Simulation summary

- V2MoO8 (Cmm2, No. 35): r2SCAN+rVV10 average volume per atom 12.9 Å3/atom; vs experimental value: volume 13.18 Å³/atom (diffraction)
- Tb2NiSi3 (P6/mmm, No. 191): DFT (r2SCAN) average volume per atom 18.5 Å3/atom
- FeCoAl2 (P4/mmm, No. 123): DFT-PBEsol average volume per atom 11.3 Å3/atom
- Ti4N3 (Pm-3m): DFT (r2SCAN) average volume per atom 10.7 Å3/atom